Hf3NbN4 (P-6m2) was studied in MACE-MPA-0 (machine-learned potential), where its atomic volume equals 11 A^3/atom.
Within HSE06, Zr8Co2NiPt (P422) is found to have an atomic volume of 19 A^3/atom.
L12 TaCo3 (Pm-3m) (+2.4% biaxial strain in the (111) plane) was studied in HISS+SOC, where its atomic volume equals 12 A^3/atom. Experiment gives unstrained TaCo3 (Pm-3m) a volume of 12.36 Å³/atom (diffraction).
InGa4N3As2 (R3m) was studied in MACE-MPA-0 (machine-learned potential), where its atomic volume equals 17 A^3/atom.
Within mBEEF, boron phosphide (P63/mmc) (at 2 GPa) is found to have an atomic volume of 10 A^3/atom. When BP (F-43m) at ambient pressure is measured, the volume is 11.77 Å³/atom (diffraction).
Within r2SCAN+SOC, rubidium tellurite (P321) (+1.5% biaxial strain in the (0001) plane) is found to have an atomic volume of 23 A^3/atom. Experiment gives unstrained Rb2TeO3 (C2/m) a volume of 22.73 Å³/atom (diffraction).
VPt2Se4Te2 (C2/m) was studied in SCAN+rVV10, where its atomic volume equals 22 A^3/atom.
Within PBEsol, MoNbCN (P21/m) is found to have an atomic volume of 11 A^3/atom.
ordered Sc0.5Al0.5N (P4/mmm) was studied in MACE-MPA-0+D3(BJ) (machine-learned potential), where its atomic volume equals 10 A^3/atom.
Within r2SCAN, MgZn2O3 (Cc) is found to have an atomic volume of 12 A^3/atom.
Within r2SCAN, BeCd3S4 (I-42m) is found to have an atomic volume of 22 A^3/atom.
Within r2SCAN, TaAu5 (C2/m) (at 9 GPa) is found to have an atomic volume of 17 A^3/atom.
AgPtAs (F-43m) was studied in r2SCAN, where its atomic volume equals 19 A^3/atom.
MgCu2In2S5 (Cm) (+3% biaxial strain in the (010) plane) was studied in HSE03, where its atomic volume equals 23 A^3/atom.
KTaO3 (Pm-3m) (+0.75% biaxial strain in the (110) plane) was studied in r2SCAN, where its atomic volume equals 13 A^3/atom. In experiments on unstrained KTaO3 (Pm-3m), the volume is 12.69 Å³/atom (298 K, diffraction).
Within LDA, Ga2Se2Te (R-3m) is found to have an atomic volume of 22 A^3/atom. When Ga2Se2Te (I41md) is measured, the volume is 28.26 Å³/atom (diffraction).